NbTaSi in P3m1 was studied in r²SCAN, where its elastic stiffness constant C13 equals 140.8 GPa, its elastic stiffness constant C33 equals 279.4 GPa, its elastic stiffness constant C44 equals 77.53 GPa, its direction-averaged Drude plasma frequency equals 4.704 eV, its Drude ħω_p (ab-plane component) equals 4.996 eV and its Drude ħω_p (c-axis component) equals 4.058 eV.
Within GFN1-xTB (tight binding), SiGe in P3̄m1 is found to have a mean atomic volume of 23.1 Å3/atom.
Within GGA-PBEsol, RhAgCu2 in P3m1 is found to have a bulk elastic modulus of 176 GPa.
Within GGA-PBEsol, InGaP₂ in P3m1 is found to have a formation energy of -0.26 eV atom⁻¹.
Within GGA-PBEsol, Ti2CN in P4/mmm is found to have a ρλ perpendicular to the c-axis of 9.277 10⁻¹⁶ Ω m² and a ρλ along the c-axis of 8.938 10⁻¹⁶ Ω m².
Within GGA-PBEsol, Al₂ScN₃ in P3m1 is found to have a Debye characteristic temperature from elastic data of 628.5 K.
Measurements on Al2ZnO4 (Fd-3m) find a shear modulus of 95.1 GPa (gahnite, Voigt-Reuss-Hill average, Brillouin scattering), a Young's modulus of 230 GPa (ceramic), a C11 of 295 GPa (spinel, single crystal, 298 K, Brillouin scattering), a C12 of 163 GPa (spinel, single crystal, 298 K, Brillouin scattering) and a C44 of 139 GPa (spinel, single crystal, 298 K, Brillouin scattering). gahnite (Al₂ZnO₄) was studied in GGA-PBEsol, where its Hill shear modulus equals 103.1 GPa, its Young's modulus (Voigt–Reuss–Hill average) equals 264.5 GPa, its elastic stiffness constant C11 equals 291.5 GPa, its elastic stiffness constant C12 equals 159.2 GPa and its elastic stiffness constant C44 equals 138.8 GPa.
K₂Te in Fm3̄m ((001)-plane biaxial strain: -1%) was studied in r²SCAN (remark: doubtful), where its direction-averaged hole mass m_h (harmonic mean) equals 2.587 m0.
Within MACE-MPA-0 (machine-learned potential), Pd₂GeSi in Pmm2 is found to have a frequency of the lowest Γ-point optical mode (negative values denote imaginary frequencies) of 88.86 cm^-1.
Experiment gives unstrained PtZrGe (Pnma) a volume of 16.91 Å³/atom (295 K, diffraction). Within GGA-PBE, PtZrGe in F4̄3m ((111)-plane biaxial strain: +1%) is found to have a mean atomic volume of 20.1 Å3/atom.
Experiment gives TiH2 (I4/mmm) a formation enthalpy of -144.3 kJ/mol, or -0.4985 eV/atom (298.15 K). tetragonal TiH₂ was studied in GGA-PBEsol, where its formation energy equals -0.60 eV atom⁻¹.
γ-VH2 in Fm-3m was studied in r²SCAN, where its D(E) averaged from about 0.2 eV below to about 0.2 eV above E_F equals 0.448 states/eV per atom and its average electron speed at the Fermi level equals 3.559 10⁵ m/s.
calcite (CaCO₃) was studied in DFT-LDA, where its m_e* equals 1.78 m0.
Within GGA-PBE, AlGaP₂ in P3m1 (-1% strain applied along the [0001] axis) is found to have a strain energy per atom of 1.051 meV per atom and a uniaxial normal stress (compression negative) of -1.617 GPa.
Zn₃MgO₄ in Pm3̄m was studied in GGA-PBEsol, where its mean atomic volume equals 9.6 Å3/atom.
HgZn2Te3 in I-4m2 was studied in PET-OMat-S (machine-learned potential), where its bulk elastic modulus equals 39 GPa.
Ga₂Sr in P6/mmm was studied in r²SCAN, where its D(E) averaged from about 0.2 eV below to about 0.2 eV above E_F equals 0.394 states/eV per atom, its average electron speed at the Fermi level equals 5.744 10⁵ m/s, its direction-averaged Drude plasma frequency equals 3.889 eV, its Drude ħω_p (ab-plane component) equals 4.360 eV, its Drude ħω_p (c-axis component) equals 2.714 eV and its direction-averaged resistivity scaling figure of merit (ρ_0λ) equals 21.18 10⁻¹⁶ Ω m².
In experiments on unstrained Nb3Sn (A15, Pm-3n), the band gap is 0 eV (a metal, no gap). A15 Nb3Sn in Pm-3n (+1.5% biaxial strain in the (001) plane, other dimensions held) was studied in r²SCAN, where its calculated band gap E_g equals 0.00 eV.
iron pyrite (FeS₂) was studied in GW (G0W0@PBE) (remark: doubtful: the step to a band edge, which was taken from another method's bands, may not hold here), where its calculated band gap E_g equals 0.00 eV.
Within DFT-LDA, Pd₂Ca in Fd3̄m (in the CaAl₂ lattice) is found to have a calculated band gap E_g of 0.00 eV.
Mo₂LaB₂ in I4/mmm was studied in optB88-vdW, where its formation energy equals -0.13 eV atom⁻¹.
GeSi₃ in P4̄m2 was studied in GW (G0W0@PBE), where its calculated smallest valence-to-conduction band gap at the same k-point equals 1.101 eV.
Within DFT-LDA, CdPbSe2 in P-4m2 is found to have a direction-averaged hole mass m_h (harmonic mean) of 0.617 m0.
Al₄P₃As in P4̄m2 was studied in GGA-PBEsol, where its bulk elastic modulus equals 83 GPa.
Within GGA-PBEsol, GaInN₂ in P4̄m2 is found to have a lattice constant a of 3.335 Å, a c-axis length of 4.777 Å, a crystallographic density D_x of 6.645 g/cm³, an average nearest-neighbor distance ⟨d_NN⟩ of 2.014 Å, a minimum distance from Ga to its nearest neighbors of 1.973 Å and a distance from Ga to its farthest first-shell neighbor of 1.973 Å.
Experiment gives In (I4/mmm) a plasma energy of 10.9 eV (unrestricted Drude plus two-Lorentz fit). Within r²SCAN, In in I4/mmm is found to have a D(E) averaged from about 0.2 eV below to about 0.2 eV above E_F of 0.424 states/eV per atom, an average electron speed at the Fermi level of 15.78 10⁵ m/s, a direction-averaged Drude plasma frequency of 10.85 eV, a Drude ħω_p (ab-plane component) of 11.06 eV, a Drude ħω_p (c-axis component) of 10.42 eV and a direction-averaged resistivity scaling figure of merit (ρ_0λ) of 7.049 10⁻¹⁶ Ω m².
hcp Re was studied in GGA-PBE, where its D(E) averaged from about 0.2 eV below to about 0.2 eV above E_F equals 0.782 states/eV per atom and its average electron speed at the Fermi level equals 5.160 10⁵ m/s.
Within PET-OMAD-S (machine-learned potential), L12 SnPt₃ (at a pressure of 6 GPa) is found to have a Hill shear modulus of 70.32 GPa, a Young's modulus (Voigt–Reuss–Hill average) of 191.4 GPa, an elastic stiffness constant C11 of 303.9 GPa, an elastic stiffness constant C12 of 192.9 GPa, an elastic stiffness constant C44 of 82.35 GPa and a Poisson's ratio (Voigt–Reuss–Hill average) of 0.361.
KLaTe2 in R-3m was studied in GGA-PBEsol, where its elastic stiffness constant C33 equals 37.23 GPa, its elastic stiffness constant C44 equals 17.34 GPa, its Poisson's ratio (Voigt–Reuss–Hill average) equals 0.259, its longitudinal wave speed c_L in a polycrystal equals 3.149 km/s, its polycrystalline transverse sound velocity equals 1.796 km/s and its Debye characteristic temperature from elastic data equals 177.3 K.
Within vdW-DF-cx, Nb in Im3̄m is found to have a D(E) averaged from about 0.2 eV below to about 0.2 eV above E_F of 1.541 states/eV per atom and an average electron speed at the Fermi level of 5.589 10⁵ m/s.
Within MACE-MPA-0 (machine-learned potential), NiAs-type ScTe in P63/mmc (+2.4% uniaxial strain along [0001]) is found to have a mean atomic volume of 25.6 Å3/atom.
Within DFT-LDA, SrAs₂O₆ in P3̄1m is found to have a calculated band gap E_g of 3.67 eV.